At the PET-OMAD-S (machine-learned potential) level, YTaAs (space group I4/mmm) (+0.75% biaxial strain in the (001) plane) (remark: without LO-TO splitting) shows a highest-frequency Γ mode without LO–TO splitting of 210 cm-1. At the PET-OMat-S (machine-learned potential) level, CaCdZn2Te4 (space group P-4m2) (remark: without LO-TO splitting) shows a highest-frequency Γ mode without LO–TO splitting of 228 cm-1. According to r2SCAN+D3(BJ), HfZrS₃Te (space group #8) ((100)-plane biaxial strain: +1.5%) (remark: without LO-TO splitting) has a highest-frequency Γ mode without LO–TO splitting of 307 cm-1. At the PBEsol level, CdPb₄SSe₄ (space group #119) (cell parameters taken from CdHg₄SSe₄) (remark: without LO-TO splitting) shows a highest-frequency Γ mode without LO–TO splitting of 273 cm-1. According to r2SCAN+D3(BJ), Li5H4F (space group R-3m) (remark: without LO-TO splitting) has a highest-frequency Γ mode without LO–TO splitting of 1181 cm-1. At the r²SCAN level, ZnPt₂In (space group #25) (under biaxial strain of +1% in the (010) plane, other dimensions fixed) (remark: without LO-TO splitting) shows a highest-frequency Γ mode without LO–TO splitting of 185 cm-1. At the HSE06 level, Mg₄ZnGa (space group #97) (remark: without LO-TO splitting) shows a highest-frequency Γ mode without LO–TO splitting of 239 cm-1. At the PBEsol level, Sr2N2Cl (space group C2/c) (-1% biaxial strain in the (001) plane) (remark: without LO-TO splitting) shows a highest-frequency Γ mode without LO–TO splitting of 1297 cm-1. According to SevenNet-l3i5+D3(BJ) (machine-learned potential), BaPtAs₂O₈ (space group #12) (remark: without LO-TO splitting) has a highest-frequency Γ mode without LO–TO splitting of 871 cm-1. According to PBEsol, Sr₂Li₂CoO₂S₂ (space group #139) (remark: without LO-TO splitting) has a highest-frequency Γ mode without LO–TO splitting of 568 cm-1. According to PBEsol, MgAg₂SnSe₄ (space group #111) (cell parameters taken from MgAg₂SnS₄) (remark: without LO-TO splitting) has a highest-frequency Γ mode without LO–TO splitting of 357 cm-1. At the PET-OMat-S (machine-learned potential) level, Ag₄Cu₂Ga (space group #139) (remark: without LO-TO splitting) shows a highest-frequency Γ mode without LO–TO splitting of 201 cm-1. At the r²SCAN level, GaAlBSb₃ (space group #20) (remark: without LO-TO splitting) shows a highest-frequency Γ mode without LO–TO splitting of 523 cm-1. According to r²SCAN, PbGe (space group #8) (cell parameters taken from SnGe) (remark: without LO-TO splitting) has a highest-frequency Γ mode without LO–TO splitting of 226 cm-1. At the HSE06 level, Ba₃Zn₂P₄ (space group #12) (remark: without LO-TO splitting) shows a highest-frequency Γ mode without LO–TO splitting of 428 cm-1. At the PET-OMat-S (machine-learned potential) level, V₂CN (space group #156) (cell parameters taken from Ta₂CN) (remark: without LO-TO splitting) shows a highest-frequency Γ mode without LO–TO splitting of 425 cm-1. According to PBEsol, AuAlS₂ (space group #15) ((001)-plane biaxial strain: +1.5%) (remark: without LO-TO splitting) has a highest-frequency Γ mode without LO–TO splitting of 447 cm-1. According to PBEsol, calcite-type ZnCO₃ ((112̄0)-plane biaxial strain: -2%) (remark: without LO-TO splitting) has a highest-frequency Γ mode without LO–TO splitting of 1417 cm-1. In the lab, unstrained ZnCO3 (R-3c) shows a highest zone-centre phonon of 1408 cm⁻¹ (powder, Raman). According to optPBE-vdW, Hf₂V₃Mn (space group #166) (remark: without LO-TO splitting) has a highest-frequency Γ mode without LO–TO splitting of 316 cm-1. According to HSE06+D3, Lu₂S₂BrI (space group #25) (remark: without LO-TO splitting) has a highest-frequency Γ mode without LO–TO splitting of 326 cm-1. According to PBEsol, Y₆O (space group #162) (remark: without LO-TO splitting) has a highest-frequency Γ mode without LO–TO splitting of 300 cm-1. According to r²SCAN, Sc₂BN₃ (space group #12) (remark: without LO-TO splitting) has a highest-frequency Γ mode without LO–TO splitting of 1055 cm-1. At the r²SCAN level, Sc₂Co₃Ga (space group #166) (-1% uniaxial strain parallel to [11̄00]) (remark: without LO-TO splitting) shows a highest-frequency Γ mode without LO–TO splitting of 342 cm-1. At the r2SCAN+D3(BJ)-ATM level, Zn3MoO6 (space group R3) (+2% biaxial strain in the (0001) plane) (remark: without LO-TO splitting) shows a highest-frequency Γ mode without LO–TO splitting of 812 cm-1. At the PET-OMat-S (machine-learned potential) level, WRh (space group #51) (under biaxial strain of +2.4% in the (010) plane, other dimensions fixed) (remark: without LO-TO splitting) shows a highest-frequency Γ mode without LO–TO splitting of 176 cm-1. According to r2SCAN+D3(BJ), NaLiH₄O₂BrI (space group #6) (remark: without LO-TO splitting) has a highest-frequency Γ mode without LO–TO splitting of 3564 cm-1. According to PBEsol, NbFeCoSi (space group F-43m) (remark: without LO-TO splitting) has a highest-frequency Γ mode without LO–TO splitting of 298 cm-1. According to EAM (force field), ZrPd₅ (space group #65) (remark: without LO-TO splitting) has a highest-frequency Γ mode without LO–TO splitting of 215 cm-1. At the PBEsol level, Ta₄V₃ (space group #191) (remark: without LO-TO splitting) shows a highest-frequency Γ mode without LO–TO splitting of 301 cm-1. According to MACE-MPA-0 (machine-learned potential), ReFe₂Ni (space group #123) (2.5 GPa) (remark: doubtful: it relaxed to a cell whose proportions differ from the given one's by over 8%; without LO-TO splitting) has a highest-frequency Γ mode without LO–TO splitting of 246 cm-1. At the vdW-DF2 level, RbFeF6 (space group R-3m) (remark: without LO-TO splitting) shows a highest-frequency Γ mode without LO–TO splitting of 620 cm-1. According to PBEsol, TaNbV₂O₁₀ (space group #38) (remark: without LO-TO splitting) has a highest-frequency Γ mode without LO–TO splitting of 981 cm-1.